Simulation summary

crystal & symmetry & case & functional & remark & top optical phonon [cm-1] & lab value \\
\hline
SrNiAgGa intermetallic & R3m, #160 & on the lattice of SrNiCuGa & HSE06 & without LO-TO splitting & 227 & - \\
ScNbMoGa intermetallic & P4mm, #99 & -0.5% biaxial strain in the (110) plane & r2SCAN & without LO-TO splitting & 274 & - \\
thallium(I) hexafluorophosphate (TlPF$_{6}$) & R-3m, #166 & - & PBEsol & without LO-TO splitting & 781 & - \\
HfNi3 & Pm-3m & - & HSE06 & without LO-TO splitting & 240 & - \\
magnesium lead sulfide Mg$_{2}$PbS$_{3}$ & P-3m1, #164 & - & r2SCAN & without LO-TO splitting & 351 & - \\
ordered In$_{0.5}$Ga$_{0.5}$Sb & C222, #21 & - & PBEsol & without LO-TO splitting & 158 & - \\
BiNbO4 & C2/c & +1% biaxial strain in the (001) plane & PBEsol & without LO-TO splitting & 740 & unstrained BiNbO4 (Pnna): highest zone-centre phonon = 894 cm⁻¹ (powder, Raman scattering at room temperature) \\
MnCoTe & F-43m & +3% uniaxial strain along [111], other dimensions held & r2SCAN & without LO-TO splitting & 230 & - \\
Rb$_{3}$NaAuICl$_{2}$ & Pm, #6 & +0.75% shear strain between [100] and [010] & r2SCAN & without LO-TO splitting & 151 & - \\
AgCuTl2Te4 & I-4 & - & PBEsol & without LO-TO splitting & 175 & - \\
titanium nickel silicide TiNi$_{2}$Si$_{2}$ & I4/mmm, #139 & - & PBEsol & without LO-TO splitting & 558 & - \\
TiPt5P & P4/mmm & +1.5% shear strain between [110] and [001] & r2SCAN & without LO-TO splitting & 347 & - \\
ordered Ba$_{0.5}$Sr$_{0.5}$Te & R-3m, #166 & +3% uniaxial strain along [11-20], other dimensions held & HSE06 & without LO-TO splitting & 128 & - \\
TiTa$_{3}$C$_{2}$P$_{2}$ & P3m1, #156 & - & PBEsol & without LO-TO splitting & 659 & - \\
TiCr$_{2}$ intermetallic & Fd-3m, #227 & - & PET-OMat-S (machine-learned potential) & without LO-TO splitting & 413 & - \\
Pb$_{3}$Mg$_{3}$Se$_{5}$Te & P3m1, #156 & on the lattice of Cd3Mg3Se5Te & MACE-MPA-0 (machine-learned potential) & without LO-TO splitting & 314 & - \\
ordered Cd$_{0.4}$Hg$_{0.6}$S$_{0.2}$Te$_{0.8}$ & Cm, #8 & -0.8% uniaxial strain along [010] & N12 & without LO-TO splitting & 249 & - \\
zircon-type hafnium orthosilicate & - & +1% uniaxial strain along [001] & SevenNet-l3i5 (machine-learned potential) & without LO-TO splitting & 957 & unstrained HfSiO4 (I41/amd): highest zone-centre phonon = 1018 cm⁻¹ (Raman spectroscopy) \\
Ag$_{2}$CdGeSe$_{3}$Te & Cm, #8 & +1.6% biaxial strain in the (010) plane, other dimensions held & r2SCAN & without LO-TO splitting & 251 & - \\
Ti2WIn & P4/mmm & - & PET-OMat-S (machine-learned potential) & without LO-TO splitting & 283 & - \\
rock-salt hafnium monocarbide & Fm-3m, #225 & - & PBEsol & without LO-TO splitting & 453 & - \\
MgCu$_{2}$GeTe$_{4}$ & I-42m, #121 & at 8 GPa & PET-OMat-S (machine-learned potential) & without LO-TO splitting & 308 & - \\
tetragonal yttrium dicarbide & - & +2% uniaxial strain along [110] & N12 & without LO-TO splitting & 1716 & - \\
ordered Zn$_{0.25}$Hg$_{0.75}$Te & R3m, #160 & on the lattice of ZnCd3Te4 & SevenNet-0 (machine-learned potential) & without LO-TO splitting & 154 & - \\